Calculated properties

| Crystal | Space group | Theory | Remark | Result | observed |
|---|---|---|---|---|---|
| B6O | R-3m | HSE06 | - | high-frequency dielectric constant 5.40; refractive index 2.32; birefringence Δn 0.126; optical reflectivity at photon energies below Eg 0.158; electronic polarizability volume 7.26 Å³ per formula unit | - |
| Al₂MgSe₄ | R-3m | r2SCAN and r2SCAN+rVV10 | - | high-frequency dielectric constant 5.24; lattice contribution to the static dielectric constant 2.91; refractive index 2.29; birefringence Δn 0.057; optical reflectivity at photon energies below Eg 0.154; electronic polarizability volume 23.5 Å³ per formula unit | - |
| VCrIn₂O₆ | R3 | r2SCAN+U and HSE06 | - | high-frequency dielectric constant 4.71; lattice contribution to the static dielectric constant 9.65; refractive index 2.17; birefringence Δn 0.069; optical reflectivity at photon energies below Eg 0.136; electronic polarizability volume 14.8 Å³ per formula unit | - |
| GaFeNiO₄ | P4₁22 | HSE06 | - | high-frequency dielectric constant 4.47; refractive index 2.11; birefringence Δn 0.009; optical reflectivity at photon energies below Eg 0.128; electronic polarizability volume 9.24 Å³ per formula unit | - |
| BaWF6 | C2/m | r2SCAN+U and HSE06 | has imaginary modes | high-frequency dielectric constant 2.40; refractive index 1.55; birefringence Δn 0.045; optical reflectivity at photon energies below Eg 0.046; electronic polarizability volume 9.16 Å³ per formula unit; ωLO,max 601 cm^-1 | - |
| strontium tin oxide | R-3c | r2SCAN | has imaginary modes | high-frequency dielectric constant 3.96; lattice contribution to the static dielectric constant 16.6; refractive index 1.99; birefringence Δn 0.024; optical reflectivity at photon energies below Eg 0.110; electronic polarizability volume 7.87 Å³ per formula unit | - |
| C₁₂H₆N₄O₂Zn | Pc | r2SCAN and r2SCAN+rVV10 | - | high-frequency dielectric constant 3.32; lattice contribution to the static dielectric constant 0.81; refractive index 1.82; birefringence Δn 0.569; optical reflectivity at photon energies below Eg 0.085; electronic polarizability volume 27.0 Å³ per formula unit | - |
| VZr₂Ba₃O₉ | C2/m | HSE06 | - | high-frequency dielectric constant 4.70; refractive index 2.17; birefringence Δn 0.045; optical reflectivity at photon energies below Eg 0.136; electronic polarizability volume 27.6 Å³ per formula unit | - |
| lead copper vanadate hydroxide | Pnma | HSE06 | - | high-frequency dielectric constant 4.46; refractive index 2.11; birefringence Δn 0.104; optical reflectivity at photon energies below Eg 0.128; electronic polarizability volume 13.8 Å³ per formula unit | - |
| huntite-type cerium scandium borate | - | HSE06 | - | high-frequency dielectric constant 3.31; refractive index 1.82; birefringence Δn 0.081; optical reflectivity at photon energies below Eg 0.084; electronic polarizability volume 23.0 Å³ per formula unit | - |
| calcium thioaluminate | Fddd | HSE06 | - | high-frequency dielectric constant 4.46; refractive index 2.11; birefringence Δn 0.117; optical reflectivity at photon energies below Eg 0.128; electronic polarizability volume 19.6 Å³ per formula unit | - |
| AgYTe₂ | P-42₁m | r2SCAN and r2SCAN+rVV10 | - | high-frequency dielectric constant 9.74; lattice contribution to the static dielectric constant 7.50; refractive index 3.12; birefringence Δn 0.142; optical reflectivity at photon energies below Eg 0.265; electronic polarizability volume 20.8 Å³ per formula unit | - |
| AlScCa₂S₅ | Cmc2₁ | HSE06 | - | high-frequency dielectric constant 5.22; refractive index 2.28; birefringence Δn 0.056; optical reflectivity at photon energies below Eg 0.153; electronic polarizability volume 26.5 Å³ per formula unit | - |
| Al₄MnZnSe₈ | P-4 | HSE06 | - | high-frequency dielectric constant 5.49; refractive index 2.34; birefringence Δn 0.006; optical reflectivity at photon energies below Eg 0.162; electronic polarizability volume 48.5 Å³ per formula unit | - |
| BaAu2SiTe4 | I222 | HSE06 | - | high-frequency dielectric constant 8.12; refractive index 2.85; birefringence Δn 0.409; optical reflectivity at photon energies below Eg 0.231; electronic polarizability volume 43.6 Å³ per formula unit | - |
| A-site-ordered perovskite Fe₄Cu₃PrO₁₂ | - | r2SCAN+U and HSE06 | - | high-frequency dielectric constant 7.60; lattice contribution to the static dielectric constant 13.1; refractive index 2.76; birefringence Δn 0.000; optical reflectivity at photon energies below Eg 0.219; electronic polarizability volume 33.4 Å³ per formula unit | - |
| hafnium zirconate | I4₁md | HSE06 | - | high-frequency dielectric constant 4.22; refractive index 2.05; birefringence Δn 0.116; optical reflectivity at photon energies below Eg 0.119; electronic polarizability volume 9.42 Å³ per formula unit | - |
| natrotantite (Ta₄Na₂O₁₁) | - | r2SCAN | - | high-frequency dielectric constant 4.76; lattice contribution to the static dielectric constant 48.9; refractive index 2.18; birefringence Δn 0.068; optical reflectivity at photon energies below Eg 0.138; electronic polarizability volume 27.1 Å³ per formula unit | - |
| AgBiCr4O14 | I4 | HSE06 | - | high-frequency dielectric constant 4.37; refractive index 2.09; birefringence Δn 0.169; optical reflectivity at photon energies below Eg 0.124; electronic polarizability volume 37.1 Å³ per formula unit | - |
| Pt₃Ca₂O₈ | R-3m | r2SCAN | - | high-frequency dielectric constant 5.20; lattice contribution to the static dielectric constant 3.60; refractive index 2.28; birefringence Δn 0.521; optical reflectivity at photon energies below Eg 0.152; electronic polarizability volume 23.9 Å³ per formula unit | - |
| sodium pentafluoroantimonate | P2₁2₁2₁ | r2SCAN | - | high-frequency dielectric constant 2.17; lattice contribution to the static dielectric constant 4.15; refractive index 1.47; birefringence Δn 0.038; optical reflectivity at photon energies below Eg 0.037; electronic polarizability volume 8.15 Å³ per formula unit | refractive index 1.435 (at 589 nm, least principal value) |
| wurtzite LaN | P63mc | r2SCAN | - | high-frequency dielectric constant 6.55; lattice contribution to the static dielectric constant 10.9; refractive index 2.56; birefringence Δn 0.031; optical reflectivity at photon energies below Eg 0.192; electronic polarizability volume 6.79 Å³ per formula unit | - |
| germanium(IV) nitride | I-43d | r2SCAN | - | high-frequency dielectric constant 5.31; lattice contribution to the static dielectric constant 5.81; refractive index 2.30; birefringence Δn 0.000; optical reflectivity at photon energies below Eg 0.156; electronic polarizability volume 11.1 Å³ per formula unit | Ge3N4 (Fd-3m): refractive index 2.4 (Brillouin scattering combined with laser ultrasonics) |
| Y₄O₄Te₃ | Amm2 | r2SCAN | has imaginary modes | high-frequency dielectric constant 11.3; refractive index 3.36; birefringence Δn 2.296; optical reflectivity at photon energies below Eg 0.293; electronic polarizability volume 41.3 Å³ per formula unit; ωLO,max 515 cm^-1 | - |
| FePSe | P2₁/c | r2SCAN | - | high-frequency dielectric constant 22.1; lattice contribution to the static dielectric constant 10.3; refractive index 4.70; birefringence Δn 0.126; optical reflectivity at photon energies below Eg 0.421; electronic polarizability volume 9.05 Å³ per formula unit | - |
| Mg₃CaSiN₄ | I4₁/a | r2SCAN | - | high-frequency dielectric constant 4.61; lattice contribution to the static dielectric constant 9.62; refractive index 2.15; birefringence Δn 0.069; optical reflectivity at photon energies below Eg 0.133; electronic polarizability volume 14.1 Å³ per formula unit | - |
| ZnScMo3O8 | Cc | HSE06 | - | high-frequency dielectric constant 5.57; refractive index 2.36; birefringence Δn 0.540; optical reflectivity at photon energies below Eg 0.164; electronic polarizability volume 22.7 Å³ per formula unit | - |
| Ti6O11(OH)2 | C2/m | r2SCAN | - | high-frequency dielectric constant 4.62; lattice contribution to the static dielectric constant 16.1; refractive index 2.15; birefringence Δn 0.149; optical reflectivity at photon energies below Eg 0.133; electronic polarizability volume 33.2 Å³ per formula unit | - |
| Cu₂Sr₃O₅ | Immm | PBEsol+U | - | high-frequency dielectric constant 7.46; lattice contribution to the static dielectric constant 7.78; refractive index 2.73; birefringence Δn 1.417; optical reflectivity at photon energies below Eg 0.215; electronic polarizability volume 22.5 Å³ per formula unit | - |
| VKP₂S₇ | C2 | HSE06 | - | high-frequency dielectric constant 4.66; refractive index 2.16; birefringence Δn 0.451; optical reflectivity at photon energies below Eg 0.135; electronic polarizability volume 35.0 Å³ per formula unit | - |
| KYb3F10 | Fm-3m | HSE06 | - | high-frequency dielectric constant 2.32; refractive index 1.52; birefringence Δn 0.000; optical reflectivity at photon energies below Eg 0.043; electronic polarizability volume 13.5 Å³ per formula unit | - |
| RhAlO₃ | P6₃/mmc | HSE06 | - | high-frequency dielectric constant 4.86; refractive index 2.20; birefringence Δn 0.388; optical reflectivity at photon energies below Eg 0.141; electronic polarizability volume 6.64 Å³ per formula unit | - |